Simulation summary

Compound, Space group, System, Method, Result, measured
β-lithium aluminide, -, P = 5 GPa, DFT (r2SCAN), lattice constant a 6.155 Å; density 1.933 g/cm³; mean distance to the nearest neighbour 2.665 Å; shortest distance from Al to its first shell of neighbours 2.665 Å; longest distance from Al to its first shell of neighbours 2.665 Å; change in volume -8.010 %, "LiAl (δ, cubic, Fd-3m) at ambient pressure: density 1.725 g/cm³; LiAl (δ, cubic, Fd-3m) at ambient pressure: a = 6.37 Å"
HfWN2, P-6m2, -0.8% uniaxial strain along [0001], DFT (PBE), lattice constant a 2.972 Å; lattice constant c 5.707 Å; density 14.85 g/cm³; mean distance to the nearest neighbour 2.193 Å; shortest distance from N to its first shell of neighbours 2.153 Å; longest distance from N to its first shell of neighbours 2.599 Å, -
HfZrN2 (hafnium zirconium nitride), "P4/mmm, #123", -, DFT (PBEsol), lattice constant a 3.201 Å; lattice constant c 4.522 Å; density 10.67 g/cm³; mean distance to the nearest neighbour 2.261 Å; shortest distance from N to its first shell of neighbours 2.261 Å; longest distance from N to its first shell of neighbours 2.263 Å, -
Ce2CdHgO6 (cerium cadmium mercury oxide), "R32, #155", -, DFT (PBEsol), lattice constant a 5.833 Å; lattice constant c 15.36 Å; density 7.587 g/cm³; mean distance to the nearest neighbour 2.178 Å; shortest distance from O to its first shell of neighbours 2.142 Å; longest distance from O to its first shell of neighbours 2.252 Å, -
TaWSe4, C2/m, +1% uniaxial strain along [001], PBE+D3(BJ), lattice constant a 25.89 Å; lattice constant b 3.344 Å; lattice constant c 5.868 Å; density 9.134 g/cm³; mean distance to the nearest neighbour 2.554 Å; shortest distance from Ta to its first shell of neighbours 2.572 Å, "unstrained W0.50Ta0.50Se2 (alloy, CdCl2 type, R-3m): density 8.999 g/cm³ (powder, X-ray density)"
InGaSeTe, "P-6m2, #187", -, PBE+D3(BJ), lattice constant a 4.054 Å; lattice constant c 16.60 Å; density 5.498 g/cm³; mean distance to the nearest neighbour 2.646 Å; shortest distance from Te to its first shell of neighbours 2.796 Å; longest distance from Te to its first shell of neighbours 2.796 Å, -
pyrite-type stannic oxide, -, under biaxial strain of +1% in the (111) plane, DFT (PBE), lattice constant a 5.197 Å; density 7.135 g/cm³; mean distance to the nearest neighbour 2.113 Å; shortest distance from O to its first shell of neighbours 2.107 Å; longest distance from O to its first shell of neighbours 2.134 Å; strain normal to the (111) plane -0.750 %, "unstrained SnO2 (cassiterite, P42/mnm): density 6.9 g/cm³ (specific gravity)"
SbTaCl8, "Cmmm, #65", P = 1.5 GPa, PBE+D3(BJ), lattice constant a 7.147 Å; lattice constant b 9.434 Å; lattice constant c 7.432 Å; density 3.886 g/cm³; mean distance to the nearest neighbour 2.383 Å; shortest distance from Ta to its first shell of neighbours 2.301 Å, -
Sn2Ge5Si, "P3m1, #156", uniaxially strained by +2.25% along [0001], DFT (PBEsol), lattice constant a 4.131 Å; lattice constant c 13.89 Å; density 5.083 g/cm³; mean distance to the nearest neighbour 2.505 Å; shortest distance from Ge to its first shell of neighbours 2.449 Å; longest distance from Ge to its first shell of neighbours 2.698 Å, -
FeB-type LaSi, Pnma, -, DFT (PBEsol), lattice constant a 8.356 Å; lattice constant b 3.961 Å; lattice constant c 5.987 Å; density 5.598 g/cm³; mean distance to the nearest neighbour 2.801 Å; shortest distance from La to its first shell of neighbours 3.111 Å, "a = 8.38, b = 3.99, c = 6.02 Å (diffraction, on the paper's own axes), density 5.386 g/cm³ (orthorhombic, X-ray density)"
WO3, Pbca, -1% uniaxial strain along [001], DFT (PBE), lattice constant a 7.609 Å; lattice constant b 7.852 Å; lattice constant c 7.640 Å; density 6.747 g/cm³; mean distance to the nearest neighbour 1.810 Å; shortest distance from O to its first shell of neighbours 1.784 Å, unstrained WO3 (P21/c): density 7.16 g/cm³
CaAl2CGe, P3m1, -, DFT (PBE), lattice constant a 3.852 Å, -
WMoS2Te2, "Cm, #8", under biaxial strain of -0.75% in the (100) plane, r2SCAN+D3(BJ), lattice constant a 14.07 Å; lattice constant b 3.335 Å; lattice constant c 5.733 Å; density 7.546 g/cm³; mean distance to the nearest neighbour 2.498 Å; shortest distance from W to its first shell of neighbours 2.384 Å, -
KAg2PS4, "I-42m, #121", -, DFT (PBE), lattice constant a 6.613 Å; lattice constant c 8.570 Å; density 3.669 g/cm³; mean distance to the nearest neighbour 2.345 Å, "a = 6.647, c = 8.169 Å (diffraction)"
Ba3PtVO6 (barium platinum vanadium oxide), "R-3c, #167", -, PBE+U, lattice constant a 10.16 Å; lattice constant c 11.72 Å, -
MoSSe, "P63mc, #186", under biaxial strain of +1.6% in the (0001) plane, PBE+D3(BJ), lattice constant a 3.262 Å; lattice constant c 12.28 Å; density 6.074 g/cm³; mean distance to the nearest neighbour 2.455 Å; shortest distance from Se to its first shell of neighbours 2.533 Å; longest distance from Se to its first shell of neighbours 2.533 Å, -